DFT results

HISS predicts that a (001)-oriented tetragonal NbRuO<sub>4</sub> surface [P-42<sub>1</sub>m] (11.5 Å thick film) (remark: doubtful: it includes the strain energy of another functional's geometry) has a surface energy of 1.82 J/m². r2SCAN meta-GGA gives a neutral O interstitial in Mn2Ni3Ge [R-3m] (24-atom cell) a largest shift of a host atom of 0.274 Å. r2SCAN meta-GGA predicts that cubic PdMg<sub>15</sub>C<sub>8</sub> [F-43m] has a lattice constant a of 10.84 Å. r2SCAN meta-GGA gives tetragonal In<sub>2</sub>Cu<sub>2</sub>PdPtZr<sub>2</sub> [P-4m2] a lattice constant a of 4.595 Å and a lattice constant c of 6.510 Å. HSE06 hybrid DFT gives a (100)-oriented tetragonal Pt<sub>7</sub>Hf surface [I4/mmm] (3.9 Å thick film) a density of states within about 0.2 eV of the Fermi level of 0.604 states/eV per atom. r²SCAN+D3(BJ)-ATM predicts that a neutral Ta vacancy in FrRb2TaTe4 [I-42m] (32-atom cell) has a net spin moment of the cell of 3 μB and a largest spin moment on one atom of 0.481 μB. HSE06 hybrid DFT predicts that SrZnF4 [I41/a] has a volume of 14.8 Å³ per atom. Experiment gives it a volume of 14.42 Å³/atom (diffraction). HISS+SOC gives a (001)-oriented cubic ZnAu surface [P2<sub>1</sub>3] (10.0 Å thick film) a density of states within about 0.2 eV of the Fermi level of 0.251 states/eV per atom. HSE06 hybrid DFT gives a (010)-oriented orthorhombic ZnCaSrAs<sub>2</sub> surface [Cmc2<sub>1</sub>] (8.2 Å thick film) a surface energy of 0.79 J/m². OFR2 predicts that a (010)-oriented monoclinic In<sub>2</sub>Cu<sub>3</sub>Pd<sub>4</sub> surface [C2/m] (8.1 Å thick film) (remark: doubtful: it includes the strain energy of another functional's geometry) has a surface energy of 1.44 J/m². sX-LDA predicts that a (100)-oriented tetragonal Cu<sub>2</sub>BeBr<sub>4</sub> surface [I-42m] (14.0 Å thick film) has an ionization potential of 7.70 eV. optB88-vdW predicts that RhGeTe [Pbca] (remark: doubtful: it includes the strain energy of another functional's geometry) has a formation energy of -0.38 eV per atom.